DFT results

Crystal & Symmetry & System & Theory & Remark & Enthalpy of formation [eV atom⁻¹] & measured \\
\hline
La2SeSF2 & P21/m & 2 + 2 superlattice & PBEsol & - & -3.09 & - \\
RuIn$_{2}$ & P4/mmm, tetragonal & - & PBEsol & - & -0.06 & - \\
antiperovskite Sr$_{3}$SnO & - & - & r2SCAN+rVV10 & doubtful: it includes the strain energy of another functional's geometry & -1.76 & - \\
Ti$_{2}$C & Fd$\bar{3}$m, cubic & - & PBEsol & - & -0.72 & - \\
Ti$_{2}$AlInN & P2/m, monoclinic & (1+1) SL & PET-OMat-S (machine-learned potential) & - & -0.86 & - \\
Al$_{2}$SbAs & P$\bar{3}$m1, trigonal & (2+2) SL & RPA@r2SCAN & - & -0.19 & - \\
Sr$_{2}$Cu$_{2}$AlGaN$_{2}$ & P4mm, tetragonal & (1+1) SL & PET-MAD-S 1.6 (machine-learned potential) & - & -0.57 & - \\
Sb2As5P5 & Pm & 1 + 1 superlattice & PET-OMAD-S (machine-learned potential) & - & 0.06 & - \\
VMoWSi$_{3}$C$_{6}$ & P3m1, trigonal & (1+1) SL & r²SCAN & - & 0.10 & - \\
Pt$_{2}$Al$_{3}$ & P$\bar{3}$m1, trigonal & - & HSE06 & - & -1.17 & formation enthalpy = -475 kJ/mol (quoted from the de Boer and Pretorius compilations) \\
HfRh$_{2}$P$_{2}$ & P$\bar{3}$m1, trigonal & - & RPA@r2SCAN & - & -0.89 & - \\
ZrTiS$_{2}$ & Pmmn, orthorhombic & (2+2) SL & PET-MAD-S 1.6 (machine-learned potential) & - & -1.67 & - \\